Simulation summary

Q: What does SevenNet-0 (machine-learned potential) give for CsCl-type RhIn (-3% isotropic strain within the (001) plane)?
A: The V/N is 16.8 Å^3/atom.
Experimentally, unstrained RhIn (Pm-3m) has a volume of 16.32 Å³/atom (diffraction).